Computed values

## AgPd₂W [P4/mmm], (001) plane strained biaxially by -0.75%
r²SCAN results
remark: without LO-TO splitting
top optical phonon: 210 cm⁻¹

## Nb₄Ta₃Zr [P4/mmm]
PET-OMat-S (machine-learned potential) results
remark: without LO-TO splitting
top optical phonon: 186 cm⁻¹

## scandium(III) phosphate (ScPO₄) [P2₁/c]
PET-OMAD-S (machine-learned potential) results
remark: without LO-TO splitting
top optical phonon: 869 cm⁻¹

## SnGe2SiO8 [Immm]
SevenNet-l3i5 (machine-learned potential) results
remark: without LO-TO splitting
top optical phonon: 840 cm⁻¹

## Al₂In₂NP₃ [Pmm2]
r²SCAN results
remark: without LO-TO splitting
top optical phonon: 646 cm⁻¹

## CrAu4 [I4/m]
HSE results
remark: not the ground state; without LO-TO splitting
top optical phonon: 176 cm⁻¹

## TaNi5 [P-62m]
r²SCAN results
remark: without LO-TO splitting
top optical phonon: 295 cm⁻¹

## MnFe2Ni [I4/mmm], -1% biaxial strain in the (001) plane
GGA-PBEsol results
remark: doubtful; without LO-TO splitting
top optical phonon: 289 cm⁻¹

## B20 NiSi [P213], +2.4% uniaxial strain along [111]
GGA-PBEsol results
remark: without LO-TO splitting
top optical phonon: 382 cm⁻¹
experimental value: NiSi (Pnma): highest zone-centre phonon = 398 cm⁻¹ (film, Raman scattering at room temperature)

## GeSi₁₀C [P3m1], (112̄0) plane strained biaxially by +0.75%
r²SCAN results
remark: without LO-TO splitting
top optical phonon: 728 cm⁻¹

## 1T-vanadium(IV) sulfide, applied [112̄0]–[0001] shear of +3.38%
r2SCAN+D3(BJ) results
remark: without LO-TO splitting
top optical phonon: 397 cm⁻¹
experimental value: unstrained VS2 (P-3m1): highest zone-centre phonon = 390 cm⁻¹ (powder, 5 K, far-infrared absorption in a CsI pellet)

## monoclinic zinc tungsten oxide, +2.4% strain along the [001] axis, no transverse cell relaxation
GGA-PBEsol results
remark: without LO-TO splitting
top optical phonon: 868 cm⁻¹
experimental value: unstrained ZnWO4 (wolframite, P2/c): highest zone-centre phonon = 906.9 cm⁻¹ (298 K, highest Raman-active mode, Ag; infrared modes not listed, Raman spectroscopy)

## BaMg2Au [Cmcm]
HSE results
remark: without LO-TO splitting
top optical phonon: 230 cm⁻¹

## Lu₄Ca₃O₉ [R32]
GGA-PBEsol results
remark: without LO-TO splitting
top optical phonon: 663 cm⁻¹

## Mg₅CaP₄ [P3̄m1], (0001) plane strained biaxially by +0.8%
r²SCAN results
remark: without LO-TO splitting
top optical phonon: 356 cm⁻¹

## Ca₂NaKCl₂Br₄ [Amm2]
GGA-PBEsol results
remark: without LO-TO splitting
top optical phonon: 236 cm⁻¹